DFT results

Task: estimate the r2SCAN50 result for Zn5S2Se3 (Imm2) (+1.2% uniaxial strain along [010]).
Answer: calculated direct band gap 5.238 eV
As measured, ZnS0.4Se0.6 (alloy, F-43m) has a band gap of 2.83 eV (film, optical transmittance).